Calculations on Mg3Sc4Al (P4/mmm) with r²SCAN yield a D(E) averaged from about 0.2 eV below to about 0.2 eV above EF of 0.869 states/eV per atom.
Calculations on Zr3RhPd2Al3 (P-62m, #189) with LAK yield a D(E) averaged from about 0.2 eV below to about 0.2 eV above EF of 0.557 states/eV per atom.
When unstrained CoNi3 (alloy, Fm-3m) is measured, the ordered moment is 1.9 μB (for Co, neutron diffuse scattering). With r²SCAN, we obtain for CoNi3 (R-3m, #166) ((0001) biaxial strain, ε = +1.6%) a D(E) averaged from about 0.2 eV below to about 0.2 eV above EF of 1.123 states/eV per atom, an average vF of 3.287 10⁵ m/s, a DOS spin polarization near EF of -75.00 %, a maximum local spin moment of 1.960 μ_B, a total energy per atom referenced to zero strain of 8.256 meV per atom and an average of the two in-plane principal stresses (tension taken as positive) of 7.217 GPa.
Calculations on TaNiGe (P-62m, #189) with GGA-PBEsol yield a D(E) averaged from about 0.2 eV below to about 0.2 eV above EF of 0.754 states/eV per atom, a shear modulus (VRH average) of 99.11 GPa, a Hill-averaged Young's modulus of 257.7 GPa, an elastic modulus C11 of 326.7 GPa, an elastic modulus C12 of 143.5 GPa and an elastic modulus C13 of 171.8 GPa.